{"compound": "orthorhombic Ba2Cu2O5", "space_group": "No. 47", "method": "r²SCAN", "formation energy [eV per atom]": -1.67}
{"compound": "SrCdI4", "space_group": "C2/m", "method": "r2SCAN+rVV10", "exfoliation energy [meV/Å²]": 10.4, "depth of a free layer's highest filled level below the vacuum's [eV]": 6.97, "net moment of a free layer [μB per nm²]": 0, "computed excess of a free layer's least direct gap over its band gap [eV]": 0.06, "computed excess of a free layer's band gap over the crystal's [eV]": 0.35}
{"compound": "tetragonal CZGSe", "space_group": "No. 111", "method": "HSEsol", "formation energy [eV per atom]": -0.48}
{"compound": "orthorhombic LiScSi2O6", "space_group": "No. 60", "method": "r²SCAN", "density [g/cm³]": 3.06, "energy above competing phases [meV/atom]": -4, "cohesive energy [eV/atom]": 6.37}
{"compound": "orthorhombic sodium ferrite", "space_group": "No. 33", "method": "PBEsol+DMFT at 600 K, paramagnetic", "largest instantaneous local moment along one axis by DMFT [μB]": 4.69, "paramagnet's largest lasting local moment along one axis by DMFT [μB]": 4.7, "gap of the paramagnet by DMFT [eV]": 4.1}
{"compound": "2H-LiTaS2", "space_group": "No. 194", "method": "BEEF-vdW", "density [g/cm³]": 6.63}
{"compound": "hexagonal Os5ZnB4", "space_group": "No. 187", "method": "GGA-PBE", "volume [Å³ per atom]": 11.3}
{"compound": "monoclinic PbLu2F8", "space_group": "No. 11", "method": "HSE", "computed least direct gap [eV]": 7.25, "computed band gap with spin-orbit coupling [eV]": 6.59, "density [g/cm³]": 7.94, "energy above competing phases [meV/atom]": 5}
{"compound": "orthorhombic Mn3RhPd2As3", "space_group": "No. 38", "method": "r²SCAN", "formation energy [eV per atom]": -0.45}
{"compound": "KTaO3", "space_group": "Pm-3m", "experimental value": "volume = 12.69 Å³/atom (298 K, diffraction)", "method": "r²SCAN", "volume [Å³ per atom]": 12.7}
{"compound": "double perovskite Gd2MgIrO6", "method": "r²SCAN", "magnetic moment [μB per atom]": 1.30}
{"compound": "hexagonal LaRh4B", "space_group": "No. 191", "system": "no spin", "method": "r²SCAN", "formation energy [eV per atom]": -0.57}
{"compound": "rhombohedral lanthanum metaborate", "space_group": "No. 146", "system": "no spin", "method": "GGA-PBE", "shear modulus [GPa]": 94, "Young's modulus [GPa]": 234}
{"compound": "Fe3O2(BO3)", "space_group": "Pbam", "experimental value": "Fe3O2(BO3) (low-temperature charge-ordered ludwigite, doubled c, Pnma): ordered moment = 2.74 μB (for Fe, 10 K, neutron powder diffraction)", "method": "r2SCAN+U", "remark": "the magnetic order is undecided", "largest atomic moment [μB]": 3.98}
{"compound": "tetragonal VClF", "space_group": "No. 109", "method": "r2SCAN+U", "formation energy [eV per atom]": -2.20}
{"compound": "hexagonal LuRh6SbAs3", "space_group": "No. 187", "method": "GGA-PBEsol", "formation energy [eV per atom]": -0.66}
{"compound": "La2Ni2I", "space_group": "P2/m", "method": "r²SCAN", "volume [Å³ per atom]": 26.5}
{"compound": "tetragonal NaIrGe4", "space_group": "No. 140", "method": "r²SCAN", "magnetic moment [μB per atom]": 0.00}
{"compound": "hexagonal Na2PtGe", "space_group": "No. 194", "method": "r2SCAN+rVV10", "volume [Å³ per atom]": 19.9}
{"compound": "triclinic NiGeP2", "space_group": "No. 2", "method": "GGA-PBE", "magnetic moment [μB per atom]": 0.00}
{"compound": "zinc-blende gallium(III) nitride", "space_group": "No. 216", "experimental value": "band gap = 3.28 eV (zincblende)", "method": "GGA-PBE", "computed least direct gap [eV]": 1.54}
{"compound": "MnCrF4", "space_group": "I41md", "method": "r2SCAN+U", "density [g/cm³]": 3.78, "energy above competing phases [meV/atom]": 44}
{"compound": "SrGaSn", "space_group": "P63/mmc", "method": "r²SCAN", "bulk modulus [GPa]": 43}
{"compound": "trigonal K2PdC2", "space_group": "No. 164", "method": "r²SCAN", "shear modulus [GPa]": 16, "Young's modulus [GPa]": 42}
{"compound": "monoclinic Mo2IBr6", "space_group": "No. 8", "method": "r²SCAN", "volume [Å³ per atom]": 35.6}
{"compound": "LiSeO3F", "space_group": "P1", "method": "r²SCAN", "magnetic moment [μB per atom]": 0.00}
{"compound": "Li3Mn2SnAs", "space_group": "P4/nmm", "method": "r²SCAN", "magnetic moment [μB per atom]": 0.00}
{"compound": "ZnCN2", "space_group": "Fdd2", "method": "r2SCAN+rVV10", "computed least direct gap [eV]": 4.67}
{"compound": "CaAg2Fe2S5", "space_group": "Cmc21", "method": "r²SCAN", "volume [Å³ per atom]": 22.3}
{"compound": "trigonal BaBeSbH", "space_group": "No. 156", "method": "GGA-PBE", "formation energy [eV per atom]": -0.62}
{"compound": "monoclinic Pd4BiSb12", "space_group": "No. 4", "method": "r²SCAN", "computed band gap [eV]": 0.00}
{"compound": "LiScS2", "space_group": "I41/amd", "method": "r2SCANh", "formation energy [eV per atom]": -2.04}